First-principles data

green phase CuY2BaO5 (structure relaxed with r2SCAN+D3) was studied in HSE06 (remark: on the structure from r²SCAN+D3, of the electrons alone, at long wavelengths), where its refractive index n equals 2.05 and its linear birefringence equals 0.0541.

Within r2SCAN+rVV10 with independent particles and r2SCAN+rVV10's gap, 1T-ZrS2 (structure relaxed with r2SCAN+rVV10) (remark: at long wavelengths) is found to have a refractive index n of 3.02 and a linear birefringence of 0.442. When ZrS2 (P-3m1) is measured, the refractive index is 3.14 (at 589 nm, middle principal value).

Within r2SCAN with independent particles and r2SCAN's gap, at long wavelengths, Nb2CaO6 (Pbcn) (r²SCAN-relaxed geometry) is found to have a refractive index n of 2.20 and a linear birefringence of 0.0802. In experiments on Nb2CaO6 (Pbcn), the refractive index is 2.1 (along b, immersion in S-Se melts).

Within RPBE, chalcopyrite CdSiAs2 (remark: of the electrons alone, at long wavelengths) is found to have a refractive index n of 3.78 and a linear birefringence of 0.0805.

Within PBEsol, Al2ZnO4 spinel (Fd-3m) (remark: of the electrons alone, at long wavelengths) is found to have a refractive index n of 1.87 and a linear birefringence of 0.000. Experimentally, Al2ZnO4 (Fd-3m) has a refractive index of 1.805 (at 589 nm).

CsCl-type CsI (Pm-3m) was studied in revPBE+D3 (remark: of the electrons alone, at long wavelengths), where its refractive index n equals 1.79 and its linear birefringence equals 0.000. Experimentally, CsI (Pm-3m) has a refractive index of 1.7 (rounded value).

Within r2SCAN, Li3BO3 (P21/c) (remark: of the electrons alone, at long wavelengths) is found to have a refractive index n of 1.59 and a linear birefringence of 0.0679.

Within r2SCANh, SmScO3 (Pnma) (remark: of the electrons alone, at long wavelengths) is found to have a refractive index n of 2.06 and a linear birefringence of 0.0541. In experiments on SmScO3 (Pnma), the refractive index is 2.07 (film, ellipsometry at 400 nm).

phenacite-type MoLi2O4 was studied in r2SCAN+D3 (remark: of the electrons alone, at long wavelengths), where its refractive index n equals 1.68 and its linear birefringence equals 0.00279.

Within HSE06+D3, phenacite (Be2SiO4) (remark: of the electrons alone, at long wavelengths) is found to have a refractive index n of 1.65 and a linear birefringence of 0.0156. In the lab, it shows a refractive index of 1.65 (phenakite, at 589 nm) and a size of the birefringence of 0.016 (phenakite, single crystal, at 589 nm).

Within r2SCAN, orthorhombic HfPbO3 (Pbam) (geometry optimized at the r²SCAN-D4 level) (remark: of the electrons alone, at long wavelengths) is found to have a refractive index n of 2.36 and a linear birefringence of 0.0408.

Within B3LYP, spinel CdCr2Se4 (Fd-3m) (remark: of the electrons alone, at long wavelengths) is found to have a refractive index n of 2.99 and a linear birefringence of 0.000. In experiments on it, the refractive index is 3.02 (spinel, 298 K).

Mo10Ag6O33 (P-1) was studied in r2SCAN+D3 (remark: of the electrons alone, at long wavelengths), where its refractive index n equals 2.26 and its linear birefringence equals 0.174.

hübnerite (WMnO4) was studied in PBE0 (remark: of the electrons alone, at long wavelengths), where its refractive index n equals 2.13 and its linear birefringence equals 0.142. Measurements on it find a refractive index of 2.24 (at 589 nm, mean index, averaged over directions) and a size of the birefringence of 0.13 (hübnerite, single crystal, at 589 nm).

Within r2SCAN with independent particles and HSE06's gap, at 589 nm, orthorhombic perovskite GaLaO3 (r²SCAN-relaxed geometry) is found to have a refractive index n of 2.10 and a linear birefringence of 0.0306.

c-In2O3 (structure relaxed with r2SCAN+rVV10) was studied in r2SCAN (remark: of the electrons alone, at long wavelengths), where its refractive index n equals 2.07 and its linear birefringence equals 0.000. Experimentally, In2O3 (Ia-3) has a refractive index of 2.1.

alpha-Al2O3 was studied in B3LYP (remark: of the electrons alone, at long wavelengths), where its refractive index n equals 1.73 and its linear birefringence equals 0.00527. As measured, Al2O3 (R-3c) has a refractive index of 1.762 (sapphire, mean index) and a size of the birefringence of 0.0081 (sapphire, single crystal, at 600 nm).

rock salt RbCl (Fm-3m) (structure relaxed with r2SCAN+rVV10) was studied in r2SCAN+rVV10 with independent particles and HSE06's gap, at long wavelengths, where its refractive index n equals 1.54 and its linear birefringence equals 0.000. When it is measured, the refractive index is 1.465 (at 10000 nm).

Within PBEsol, danburite (CaSi2B2O8) (remark: of the electrons alone, at long wavelengths) is found to have a refractive index n of 1.69 and a linear birefringence of 0.00471. When CaSi2B2O8 (Pnma) is measured, the refractive index is 1.633 (danburite, at 589 nm) and the size of the birefringence is 0.006 (danburite, single crystal, at 589 nm, approximate, yellow natural gem).

rock salt NaF (Fm-3m) was studied in HSEsol (remark: of the electrons alone, at long wavelengths), where its refractive index n equals 1.34 and its linear birefringence equals 0.000. As measured, it has a refractive index of 1.328 (villiaumite, cubic, at 589 nm, approximate value).

TlTiO(PO4) (Pna21) was studied in HSE06+D3 (remark: D3 may have made this false; of the electrons alone, at long wavelengths), where its refractive index n equals 1.97 and its linear birefringence equals 0.0569.

MgTe2O5 (Pbcn) was studied in PBE (remark: of the electrons alone, at long wavelengths), where its refractive index n equals 2.11 and its linear birefringence equals 0.143.

Within PBE+D3, chalcopyrite AgGaS2 (I-42d) (remark: of the electrons alone, at long wavelengths) is found to have a refractive index n of 2.69 and a linear birefringence of 0.0545. When it is measured, the refractive index is 2.4 (chalcopyrite, mid-infrared) and the size of the birefringence is 0.053 (single crystal, negative uniaxial).

green phase CuHo2BaO5 was studied in BLYP (remark: of the electrons alone, at long wavelengths), where its refractive index n equals 2.50 and its linear birefringence equals 0.538.